| Compound | Symmetry | Case | Functional | Remark | Result | experiment |
|---|---|---|---|---|---|---|
| α-hafnium | - | ε_biax = -1% in the (10-10) plane | HSEsol | - | volume per atom 22 A^3/atom | unstrained Hf (P63/mmc): volume 22.38 Å³/atom (diffraction) |
| SiAs | I4mm | on the lattice of GeAs | PBEsol | without LO-TO splitting | highest optical phonon frequency at Γ 314 cm-1 | - |